Calculated properties

compound; space group; system; theory; remark; result; lab value
SrAl2TiO6; R32; -; PBEsol; -; harmonic mean of the directional hole effective masses 1.333 m_e; -
BaCdSe2; R-3m; at 6 GPa; PBE; -; volume per atom 27 Å3/atom; -
BaO; P4/nmm; -; rev-vdW-DF2; -; CBM effective mass 0.41 m_e; BaO (phase not stated): electron mass 0.86 m_e (500 to 700 K, polaron, Hall mobility)
ZrN; Fm-3m; on the lattice of TiN; WC; -; "DOS within ~0.2 eV of EF 0.257 states/eV per atom; mean magnitude of the group velocity on the Fermi surface 12.26 10⁵ m/s"; -
LiLaMn2F8; I422; -; PBE+U; -; volume per atom 13 Å3/atom; -
CdAl2CSi; P3m1; at 3 GPa; LAK; -; DOS within ~0.2 eV of EF 0.301 states/eV per atom; -
HgSnS2; P4mm; -; LDA; doubtful; DOS within ~0.2 eV of EF 0.213 states/eV per atom; -
Bi2Sb4Se2Te7; Cm; -3% biaxial strain in the (100) plane; PET-MAD-S 1.6+D3(BJ) (machine-learned potential); -; "E_strain 11.82 meV atom⁻¹; mean biaxial stress (tension positive) -2.054 GPa"; -
ZrNi4As2; P42/mnm; -; PBEsol; -; "cell length a 6.992 Å; c 3.718 Å; crystallographic density Dx 8.694 g/cm3; avg. NN distance rNN 2.396 Å; distance from zirconium to the closest atom in its first coordination shell 2.800 Å; longest Zr–X distance (X = first-shell neighbor) 3.111 Å"; -
tetrataenite (NiFe); -; +3% biaxial strain in the (100) plane, other dimensions held; r²SCAN; -; magnetization M 1.8 μB per atom; unstrained NiFe (alloy, Fm-3m): saturation moment per atom 1.64 μB (magnetic induction)
half-Heusler YNiBi; -; +1.5% biaxial strain in the (001) plane; PBE; -; "E_strain 5.398 meV atom⁻¹; mean biaxial stress (tension positive) 2.584 GPa"; -
WMoS4; -; sheet, +0.75% uniaxial strain in its plane, at right angles to a shortest lattice vector; HSE06; -; calculated band-gap energy 2.2 eV; -
WC-type vanadium nitride; -; -; SevenNet-l3i5 (machine-learned potential); -; volume per atom 9 Å3/atom; VN (Fm-3m): volume 8.77 Å³/atom (diffraction)
MgCu2Se2; P-4m2; -0.5% uniaxial strain along [100]; rSCAN; -; volume per atom 20 Å3/atom; -
MgCdSn2O6; R3; -1% biaxial strain in the (0001) plane; PBE; -; harmonic mean of the directional hole effective masses 2.120 m_e; -
HgMnSSe; P3m1; on the lattice of HgZnSSe; PBE; -; magnetization M 1.2 μB per atom; -